Simulation summary

When rhombohedral Mn1 Sn1 Te2 (R-3m, rhombohedral) is calculated with r2SCAN+rVV10, the net magnetic moment μ is 0.00 μB/atom.
When rhombohedral Al7 As7 Ga6 Mo1 S1 Sb6 (R3, rhombohedral) is calculated with r2SCAN+rVV10, the ΔEf is -0.27 eV atom⁻¹.
We ran DFT-r2SCAN on Na4Pt7Ga6 (Im-3m) and found that its shear modulus is 47 GPa and its Young modulus is 123 GPa.
When trigonal Mg2 Nd1 P2 (P-3m1, trigonal) is calculated with DFT-r2SCAN, the relative area of the {0001} form in the equilibrium morphology is 9 %.
We ran r2SCANh on rhombohedral Cu1 S2 Ti1 (R3m, rhombohedral) and found that its maximum local moment m_max is 0.70 Bohr magnetons, its magnetisation μ0M is 0.00 T and its energy advantage of parallel spin alignment over the best alternative arrangement is -8 meV per magnetic atom.
We ran r2SCANh on monoclinic Bi8 Ga14 O36 Ru1 Zr1 (P2, monoclinic) and found that its cell volume per atom is 13.2 A^3/atom.
We ran r2SCAN+rVV10 on the (001) face of triclinic As4 Br1 C12 F31 N12 (P1, triclinic) and found that its γ_surf is 0.07 J m⁻².
When C15 ScNi2 is calculated with DFT-r2SCAN, the cell volume per atom is 13.4 A^3/atom. Measurements on it find a volume of 13.84 Å³/atom (diffraction).
We ran DFT-r2SCAN on ScTi8O6 (P2/m) and found that its computed bandgap is 0.00 eV.
When hexagonal Al1 La3 S6 Se1 Zn1 (P63, hexagonal) is calculated with G₀W₀@r2SCAN, the computed G₀W₀ quasiparticle band gap is 2.95 eV.
We ran DFT-r2SCAN on rhombohedral Mg2 N2 Ti3 (R-3m, rhombohedral) and found that its cell volume per atom is 14.1 A^3/atom.
When orthorhombic Ir8 Tl1 W1 (Cmmm, orthorhombic) is calculated with DFT-r2SCAN, the crystal density is 19.47 g/cm3, the cohesive energy is 6.74 eV atom⁻¹ and the electronic DOS g(EF) is 0.636 per eV per atom.
When rhombohedral In1 O2 Rb1 (R-3m, rhombohedral) is calculated with DFT-r2SCAN, the ΔEf is -1.74 eV atom⁻¹.
When monoclinic Br7 Cs6 (P2/m, monoclinic) is calculated with r2SCAN+rVV10, the cell volume per atom is 39.7 A^3/atom.
When trigonal Ba1 Nb1 O6 Sb1 (P312, trigonal) is calculated with DFT-HSE06, the computed bandgap is 4.12 eV.
When triclinic Be7 La6 Mg5 N24 P6 (P1, triclinic) is calculated with r2SCAN+U ΔSCF, scaled to measurement, the estimated lowest 4f→5d absorption energy of Ce³⁺ is 2.25 eV.
When Li2HfGe2 (I4/mmm) is calculated with DFT-PBEsol, the crystal density is 7.06 g/cm3, the E_hull (compound itself excluded from the hull) is 124 meV atom⁻¹ and the electronic DOS g(EF) is 0.49 per eV per atom.
When tetragonal Be1 Mg1 Te2 (I-42d, tetragonal) is calculated with the study of doping limits (r2SCAN, against HSE06's band edges), the p-type doping limit relative to the valence band maximum is -0.29 eV and the n-type pinning energy below the CBM is 0.62 eV.
We ran r2SCAN+rVV10 on orthorhombic S2 Sn1 (Ibam, orthorhombic) and found that its cell volume per atom is 29.0 A^3/atom.
We ran DFT-r2SCAN on monoclinic Cu3 Ga1 Ni9 V3 (P21/m, monoclinic) and found that its net magnetic moment μ is 0.00 μB/atom.
We ran DFT-HSE06 on rhombohedral Dy1 Rb1 Te2 (R-3m, rhombohedral) (remark: 4f moments left out) and found that its net magnetic moment μ is 0.00 μB/atom.
We ran DFT-r2SCAN on orthorhombic Co5 Ga6 Mn1 (Immm, orthorhombic) and found that its net magnetic moment μ is 0.00 μB/atom.
When G-phase Ti6Co7Al16 is calculated with DFT-r2SCAN, the maximum local moment m_max is 0.32 Bohr magnetons, the magnetisation μ0M is 0.11 T and the absolute value of the spin polarization at EF is 51 %.
When the (011) face of orthorhombic Al1 B6 Fe4 Ni18 (Imm2, orthorhombic) is calculated with RPBE, the H adsorption energy (RPBE) is -0.52 eV, the OH adsorption energy (RPBE) is -0.22 eV and the RPBE adsorption energy of H relative to that of OH is -0.29 eV.
We ran DFT-r2SCAN on rhombohedral F6 Na1 Nb1 (R-3, rhombohedral) and found that its cell volume per atom is 16.5 A^3/atom.
When monoclinic C3 Nb2 Th2 (C2/m, monoclinic) is calculated with DFT-r2SCAN, the ΔEf is -0.48 eV atom⁻¹.
We ran r2SCAN+rVV10 on rhombohedral Cs1 Hf8 N10 (R3m, rhombohedral) and found that its computed bandgap is 0.00 eV.
We ran DFT-r2SCAN on the (010) face of monoclinic Au8 Cu2 Pd5 Zr5 (P2/c, monoclinic) (remark: on (010), next to Cu, Pd and Zr) and found that its H2 dissociated-state energy with the fragments next to each other (r2SCAN meta-GGA) is -0.92 eV.
When monoclinic As2 O6 Pb1 (P21/m, monoclinic) is calculated with G0W0 with spin-orbit coupling, the computed bandgap is 5.30 eV.
When the (221) surface of Li3AlAs2 (Cmce) is calculated with DFT-r2SCAN, the γ_surf is 0.52 J m⁻².
We ran r2SCAN with independent particles and HSE06's gap, where absorption reaches 1 per μm on rhombohedral As1 Nd1 O1 Zn1 (R-3m, rhombohedral) (gap: HSE06, wavelength: 589, thickness: 500) (remark: by direct transitions alone, 0.89 eV above the indirect gap) and found that its photon energy at which the absorption coefficient reaches 1 μm⁻¹ is 2.49 eV.
We ran r2SCAN+rVV10 on monoclinic Al4 C1 Rb1 Sc1 Se5 Te1 (Cm, monoclinic) and found that its ΔEf is -1.07 eV atom⁻¹.